DFT results

Ge2InGaTe5 (P3m1), at 3 GPa
functional: DFT (LDA)
volume: 25.3 Å³ per atom

Cd3STe2 (Cm), at 0.5 GPa
functional: PET-MAD-S 1.6+D3(BJ) (machine-learned potential)
volume: 30.8 Å³ per atom

TaGeSi (Fdd2)
functional: DFT-PBEsol
volume: 15.1 Å³ per atom

neodymium oxide bromide (Cmme)
functional: DFT-PBEsol
volume: 19.7 Å³ per atom
lab value: NdOBr (P4/nmm): volume 20.49 Å³/atom (diffraction)